Simulation summary

DFT-r2SCAN gives BaPdGe3 (I4mm) (at 1 GPa) (remark: without LO-TO splitting) a highest zone-center phonon frequency of 206 cm⁻¹. DFT-HSE06 predicts that HfCu3S4 (P-43m) has a volume of 22.5 Å³ per atom. Experimentally, SrPbO3 (Pnma) has a volume of 14.54 Å³/atom (diffraction). DFT (LDA) predicts that orthorhombic SrPbO3 (Pnma, No. 62) has a volume of 14.6 Å³ per atom. PET-OMat-S (machine-learned potential) gives In2S (indium sulfide) (Cmcm, No. 63) ((001) in-plane biaxial strain of -3%) a volume of 24.9 Å³ per atom. AM05 gives Sr3Ag2Cd2P4 (strontium silver cadmium phosphide) (P-3m1, No. 164) a volume of 22.9 Å³ per atom. PET-OMAD-S (machine-learned potential) predicts that Al4 As1 N3 (Pmm2, No. 25) has a formation energy of -0.99 eV per atom. DFT-PBEsol predicts that Au2Al3 (P-3m1) (on the lattice of Pt2Al3) has a density of states within about 0.2 eV of the Fermi level of 0.238 states/eV per atom, a Drude plasma energy (mean over directions) of 6.320 eV, a Drude plasma energy (in the basal plane) of 6.645 eV, a Drude plasma energy (along c) of 5.613 eV, a resistivity times mean free path, ρλ (mean over directions) of 13.14 10⁻¹⁶ Ω m² and a resistivity times mean free path, ρλ (in the basal plane) of 11.95 10⁻¹⁶ Ω m². HSE06+BSE predicts that F1 In1 Mo1 O4 (C2/m, No. 12) (+1.5% axial strain in the [001] direction) has an energy of the lowest bright exciton of 3.825 eV and a refractive index at 589 nm with excitons of 1.819. r2SCAN+rVV10 gives Se2 Te2 V1 W1 (P3m1, No. 156) (lattice fixed to that of TaWSe2Te2) a net magnetic moment of 0.17 μB per atom. r2SCAN-L gives Cu2 Ge1 Te3 (Imm2, No. 44) ((010) in-plane biaxial strain of -2%) a density of states within about 0.2 eV of the Fermi level of 0.150 states/eV per atom. DFT-HSE06 predicts that Cd5 Pb1 S1 Te5 (R3, No. 146) (remark: doubtful: it includes the strain energy of another functional's geometry) has an energy of mixing from PbCd5S6 and PbCd5Te6 in the R3 structure of 17.39 meV/atom. DFT-r2SCAN predicts that MgZnO2 (P-4m2) (at 10 GPa) has a volume of 11.1 Å³ per atom.